* Br6Rb2Zr (No. 87), Rb-site K, sublattice concentration 1/8: r2SCAN meta-GGA energy of substitution 0.20 eV
* H5MgRb3 (No. 140), Mg-site Bi, sublattice concentration 1/4: DFT (PBEsol) calculated HOMO-LUMO energy gap ΔE_HL 0.524 eV
* CdHg3S2Te2 (Amm2), neutral Hg-on-Cd antisite, 32-atom cell, from the pure elements: r2SCAN+SOC (remark: doubtful: it includes the strain energy of another functional's geometry) energy of formation 0.86 eV
* AgPbPr (No. 186): HSE06 hybrid DFT (remark: not the ground state) calculated energy gap 0.00 eV
* Ge6SSe4Te (No. 1), neutral Se vacancy (site 2 of 4), vs. pure elements, 24 atoms/cell: DFT-LDA (remark: doubtful: it includes the strain energy of another functional's geometry) energy of formation 2.33 eV
* stannite-type Cu2HgSiTe4, Cu-site Bi, sublattice concentration 1/8: PET-OMAD-S (machine-learned potential) energy of substitution 1.57 eV
* AsGa2In4N5 (No. 1), neutral N vacancy (site 4 of 5), 24-atom supercell: BEEF-vdW density of states within about 0.4 eV of the Fermi energy 0.176 states/eV per atom
* MgMnIn4Se3S5 (Cm): r2SCAN meta-GGA magnetic moment 0.36 μB/atom
* Sr2PrSbO6 (P21/c): HLE16 largest local spin magnetic moment μ_spin 2.132 μ_B
* C2Hf2N5Ti5 (No. 2), neutral N vacancy (next to 6 Ti), vs. pure elements, 28 atoms/cell: r2SCAN+SOC (remark: doubtful: it includes the strain energy of another functional's geometry) energy of formation 3.25 eV
* ordered MnAs0.5Sb0.5 (No. 187), (11-20) facet, t_film = 5.6 Å: MACE-MPA-0 (machine-learned potential) surface energy γ 0.97 J/m2
* ordered Sr0.5Ca0.5MoO4 (No. 119), Mo-site W (site 1 of 2), sublattice concentration 1/8: HSE06 hybrid DFT (remark: doubtful: two programs disagree under PBEsol) energy of substitution -0.64 eV
* CaSe2O5 (C2/c), neutral Cu interstitial, 32-atom cell: r2SCAN0 calculated largest eigenvalue gap in the neighborhood of the Fermi level 3.443 eV, calculated HOMO-LUMO energy gap ΔE_HL 3.443 eV, net μ_spin per cell 1 μ_B
* ordered Sc3Te0.5Se0.5 (No. 38): DFT (PBEsol) ΔH_f -0.76 eV per atom
* HfSSe (No. 11): HSEsol calculated direct band gap 1.420 eV, optical transition energy (median) 4.902 eV
* Hg3STe2 (Imm2), (010) surface, 13.4 Å film: HSEsol conduction band minimum below the vacuum level 4.61 eV
* Na2LiNb3Rh3In3 (Imm2): HSE06 hybrid DFT (remark: doubtful) effective mass of electrons 0.25 mₑ
* α-sodium trioxovanadate(V), (001) facet, t_film = 11.1 Å: DFT (PBEsol) surface energy γ 0.45 J/m2
* rutile vanadium dioxide (No. 136), (100) facet, t_film = 4.5 Å: r2SCAN meta-GGA workfunction 5.75 eV [experiment: VO2 (P21/c): work function 4.81 eV]
* AlCo2Fe (No. 139): HSE06 hybrid DFT density of states within about 0.4 eV of the Fermi energy 0.485 states/eV per atom, spin polarization P close to the Fermi level -42.58 %, largest local spin magnetic moment μ_spin 3.170 μ_B [experiment: CoFe0.5Al0.5 (Pm-3m): ordered moment 2.68 μB (film, 10 nm, for Fe, 300 K, XMCD sum rules)]
* AlCo2Ru (No. 225): PET-OMat-S (machine-learned potential) frequency of the lowest Γ-point optical mode (negative values denote imaginary frequencies) 194.4 1/cm
* OSiZr3 (No. 63), (100) facet, t_film = 5.2 Å: DFT (PBEsol) surface energy γ 2.08 J/m2
* YZn2Zr (No. 123), (110) facet, t_film = 4.8 Å: HSE06 hybrid DFT (remark: doubtful: it includes the strain energy of another functional's geometry) surface energy γ 1.49 J/m2
* Cu2Pt3 (No. 83): r2SCAN meta-GGA density of states within about 0.4 eV of the Fermi energy 0.854 states/eV per atom
* Al16Rh7Ti6 (No. 225), Ti-site Hf, sublattice concentration 1/6: HSE06 hybrid DFT density of states within about 0.4 eV of the Fermi energy 0.393 states/eV per atom
* tritin tetroxide (No. 55), (100) facet, t_film = 7.3 Å: vdW-DF-C09 conduction band minimum below the vacuum level 4.33 eV
* AlN6Sc4Y (No. 12): r2SCAN meta-GGA cell length a 10.04 Å, length of lattice vector b 4.552 Å, c lattice constant 6.381 Å
* ordered LiBa0.5Ca0.5P (No. 164), (11-20) facet, t_film = 11.0 Å: HSE06 hybrid DFT average nearest-neighbor distance 2.683 Å, film thickness measured between the outermost atomic centers 9.259 Å, closest atom–atom distance 2.438 Å
* Al2HgSe2Te2 (No. 1): DFT (PBEsol) incompressibility 33 GPa
* BaSrCa4P2Sb2 (I4mm): r2SCAN meta-GGA (remark: doubtful: two programs disagree under PBEsol) harmonic average of the effective mass of holes over crystal directions 2.397 mₑ
* HfIrGe (Pnma), neutral Ir vacancy, 24-atom cell, from the pure elements: PET-OMAD-S (machine-learned potential) energy of formation 1.94 eV
* CoNi2Ta, slab model of the (100) surface, roughly 7 Å in thickness, outermost Co sites occupied by Ru: DFT (PBEsol) density of states within about 0.2 eV of the Fermi energy 1.076 states/eV per atom